Simulation summary

In experiments on unstrained BeSe (F-43m), the electronic permittivity is 6.1. At the GGA-PBEsol level, B3 beryllium selenide (applied [110]–[001] shear of +3%) shows a minimum optical phonon frequency ω_min at the Γ point (imaginary modes negative) of 498.7 1/cm, an average high-frequency dielectric constant of 6.127 and a directionally averaged long-wavelength refractive index of 2.475.

At the GGA-PBEsol level, lead zirconium tin oxide (Pb2ZrSnO6) [No. 38] ((100)-plane biaxial strain: -2.25%) shows a maximum distance from O to its first-shell neighbors of 2.109 angstrom and an out-of-plane strain ε_⊥ for the (100) orientation of 1.601 %.